{"compound": "CdZrN2", "space_group": "R-3m", "system": "neutral Cd-on-Zr antisite, 28-atom cell, from the pure elements", "method": "DFT-PBEsol", "E_f [eV]": 7.37}
{"compound": "In2BAlN4", "space_group": "I-4", "method": "PET-MAD-S 1.6+D3(BJ) (machine-learned potential)", "formation energy from the elements [eV/atom]": -0.64}
{"compound": "NiTiTa2O8", "space_group": "Imm2", "system": "Hf replacing Ta (site 2 of 2), 1 in 6", "method": "DFT-PBE", "theoretical largest spacing between adjacent energy levels near the Fermi level [eV]": 0.366, "theoretical ε(lowest unoccupied) − ε(highest occupied) [eV]": 0.000}
{"compound": "Co2AlSi2(0001) slab", "space_group": "P-3m1", "system": "13.9 Å film", "method": "DFT-PBE", "N(E) within ~0.2 eV of EF [states/eV per atom]": 0.280}
{"compound": "ReSTe", "space_group": "P63mc", "method": "MACE-MPA-0 (machine-learned potential)", "remark": "doubtful: it includes the strain energy of another functional's geometry", "formation energy from the elements [eV/atom]": 0.02}
{"compound": "ZnSe(110) slab", "system": "10.0 Å film", "measured": "electron affinity = 4.12 eV ((110) face, photoemission ionisation energy minus band gap)", "method": "HSE06@PBE", "electron affinity [eV]": 3.58}
{"compound": "RuO2", "space_group": "P42/mnm", "measured": "volume = 10.46 Å³/atom (diffraction)", "method": "SevenNet-l3i5 (machine-learned potential)", "atomic volume [Å³ per atom]": 10.8}
{"compound": "In2AlPAs2", "space_group": "Cm", "system": "neutral vacancy on the P sublattice, 36-atom cell", "method": "DFT-PBE", "average displacement of first-nearest-neighbor atoms away from the defect site [Å]": -0.190, "largest displacement of a host atom [Å]": 0.649}
{"compound": "BiSb5Se3Te6", "space_group": "P1", "system": "neutral Bi-on-Te antisite (site 3 of 6), 30-atom cell", "method": "PBE+D3(BJ)", "average displacement of first-nearest-neighbor atoms away from the defect site [Å]": -0.118, "largest displacement of a host atom [Å]": 0.150}
{"compound": "Ta5NbC6", "space_group": "P2/m", "system": "Ti replacing Ta (site 3 of 3), 1 in 10", "method": "PET-OMAD-S (machine-learned potential)", "substitution energy [eV]": -0.87}
{"compound": "BeZnSe2", "space_group": "R3m", "system": "neutral H interstitial, 28-atom cell, from the pure elements", "method": "DFT-PBE", "remark": "doubtful: it includes the strain energy of another functional's geometry", "E_f [eV]": 2.11}
{"compound": "CuZnSe2(11-20) slab", "space_group": "R3m", "system": "7.8 Å film", "method": "DFT (LDA)", "N(E) within ~0.2 eV of EF [states/eV per atom]": 0.557}
{"compound": "Ru2ZnGe", "space_group": "P4/mmm", "method": "DFT (r2SCAN)", "atomic volume [Å³ per atom]": 13.5}
{"compound": "AuCuSn2", "space_group": "P-3m1", "system": "(10-10) surface, 14.7 Å film", "method": "DFT-PBEsol", "remark": "doubtful", "N(E) within ~0.2 eV of EF [states/eV per atom]": 0.390}
{"compound": "cubic CsO4Cl(110) slab", "system": "11.4 Å film", "method": "DFT-PBE", "remark": "doubtful: the cells may differ in a second way, such as a distortion that only some of them made, so their differences needn't come from the stated change", "surface formation energy [J/m2]": 0.11}
{"compound": "VSn3O8", "space_group": "Immm", "method": "DFT (r2SCAN)", "maximum spin magnetic moment on a single atom [μ_B]": 1.012}
{"compound": "InGaAl2P4", "space_group": "Cm", "system": "(010) surface, 9.8 Å film", "method": "DFT-PBEsol", "avg. NN distance rNN [Å]": 2.364, "slab thickness d between the centres of the outermost atoms [Å]": 8.538, "minimum interatomic distance [Å]": 2.320}
{"compound": "Li3Bi(0001) slab", "space_group": "P63/mmc", "system": "8.5 Å film", "measured": "Li3Bi (Fm-3m): ionisation energy = 3.6 eV (photoemissive threshold)", "method": "r2SCAN+D3(BJ)", "VBM depth below vacuum [eV]": 3.16}
{"compound": "wurtzite AlAs(11-20) slab", "system": "8.0 Å film", "method": "DFT-PBEsol", "avg. NN distance rNN [Å]": 2.428, "slab thickness d between the centres of the outermost atoms [Å]": 6.456, "minimum interatomic distance [Å]": 2.408}
{"compound": "ordered TaAs0.5P0.5(11-20) slab", "space_group": "P-6m2", "system": "5.0 Å film", "method": "r2SCAN+SOC", "remark": "doubtful: it includes the strain energy of another functional's geometry", "surface formation energy [J/m2]": 2.15}
{"compound": "ordered Sc0.5Al0.5N", "space_group": "R-3m", "method": "DFT-PBEsol", "average ε∞": 8.056}
{"compound": "GaAl2PAs2(11-20) slab", "space_group": "P3m1", "system": "4.0 Å film", "method": "DFT-PBEsol", "electron affinity [eV]": 3.80}
{"compound": "Pt6CoNiSi8", "space_group": "Cm", "method": "DFT (r2SCAN)", "remark": "doubtful: it includes the strain energy of another functional's geometry", "formation energy from the elements [eV/atom]": -0.64}
{"compound": "SrCuSb(11-20) slab", "space_group": "P63/mmc", "system": "4.5 Å film", "method": "DFT-PBEsol", "avg. NN distance rNN [Å]": 2.665, "slab thickness d between the centres of the outermost atoms [Å]": 2.535, "minimum interatomic distance [Å]": 2.493}